{"compound": "hcp Al", "space_group": "P63/mmc", "system": "+0.8% uniaxial strain along [0001]", "method": "OFR2", "remark": "doubtful: the k-mesh, or the interpolation on it, may be too coarse", "volume [Å³ per atom]": 16.0, "experimental value": "unstrained Al (Fm-3m): volume 16.41 Å³/atom (diffraction)"}
{"compound": "Bi₂GeO₅", "space_group": "Cmc2₁, no. 36", "system": "-3% biaxial strain in the (001) plane", "method": "MACE-MPA-0 (machine-learned potential)", "E_strained − E_unstrained [meV per atom]": 14.66, "avg. in-plane stress (+ = tension) [GPa]": -5.368}
{"compound": "cobaltous chloride (CoCl₂)", "space_group": "P3̄m1, no. 164", "method": "optB88-vdW", "isotropic shear modulus μ (Hill approximation) [GPa]": 12.14, "Hill Young's modulus EH [GPa]": 31.85, "largest atomic spin magnetic moment [μ_B]": 2.507, "relative energy E_rel (reference: R3̄m structure) [meV per atom]": -2.49, "Poisson's ratio (Voigt–Reuss–Hill average)": 0.312, "experimental value": "CoCl2 (rhombohedral, R-3m): ordered moment 3.1 μB (for Co, neutron diffraction)"}
{"compound": "W₃NbAl₂N₂", "space_group": "P3m1, no. 156", "method": "PET-MAD-S 1.6 (machine-learned potential)", "lowest zone-center optical phonon frequency (negative if imaginary) [cm^-1]": 56.92}
{"compound": "CoNi₅", "space_group": "Cmmm, no. 65", "method": "EAM (force field)", "lowest zone-center optical phonon frequency (negative if imaginary) [cm^-1]": 185.9}
{"compound": "stannite Cu2CdGeSe4", "space_group": "I-42m", "system": "-1.5% biaxial strain in the (100) plane", "method": "SOGGA", "calculated energy gap [eV]": 0.00, "experimental value": "unstrained Cu2CdGeSe4 (α, stannite type, I-42m): band gap 1.29 eV"}
{"compound": "zirconium disilicide (ZrSi₂)", "space_group": "P6₂22, no. 180", "method": "r²SCAN", "density of electronic states g(E) within roughly 0.2 eV on either side of the Fermi level [states/eV per atom]": 0.403, "isotropic shear modulus μ (Hill approximation) [GPa]": 104.8, "Hill Young's modulus EH [GPa]": 250.0, "elastic tensor component C11 [GPa]": 274.6, "elastic tensor component C12 [GPa]": 61.53, "elastic tensor component C13 [GPa]": 47.52, "experimental value": "ZrSi2 (Cmcm): Young's modulus 234.8 GPa (ceramic, 293 K, hot pressed, grain size 20-30 um)"}
{"compound": "Rb2NaBi", "space_group": "P63/mmc", "method": "PBEsol", "elastic tensor component C44 [GPa]": 6.82, "Poisson's ratio (Voigt–Reuss–Hill average)": 0.242, "longitudinal acoustic velocity (polycrystalline average) [km/s]": 2.370, "transverse wave speed cT in a polycrystalline solid [km/s]": 1.382, "Debye temperature ΘD from the average sound velocity [K]": 130.8}
{"compound": "C₇H₈N₂O₂", "space_group": "Cc, no. 9", "method": "rVV10", "E_f [eV/atom]": -0.20}
{"compound": "MgVN₂", "space_group": "R3̄m, no. 166", "system": "no spin", "method": "PBEsol", "density of electronic states g(E) within roughly 0.4 eV on either side of the Fermi level [states/eV per atom]": 0.486, "energy difference E − EFM (reference initialized as FM) [meV per V atom]": 0.68}
{"compound": "NiCu₂Sn₄", "space_group": "C2/m, no. 12", "method": "HSE12", "volume [Å³ per atom]": 19.0}
{"compound": "InGa₂Al₃N₆", "space_group": "P3m1, no. 156", "system": "-0.75% biaxial strain in the (0001) plane", "method": "PBEsol", "calculated energy gap [eV]": 1.12}
{"compound": "Ir₂Ag₃", "space_group": "R3̄m, no. 166", "method": "PBEsol", "calculated energy gap [eV]": 0.00}
{"compound": "Pt2ZrTeSe5", "space_group": "Cm", "method": "r²SCAN", "harmonic mean of the directional hole effective masses [m0]": 0.778}
{"compound": "Ti₂Ag", "space_group": "I4/mmm, no. 139", "system": "-0.75% uniaxial strain along [100]", "method": "WC", "calculated energy gap [eV]": 0.00}
{"compound": "Zn2MgSi2O7", "space_group": "P-421m", "method": "WC", "remark": "doubtful: it includes the strain energy of another functional's geometry", "E_f [eV/atom]": -2.14}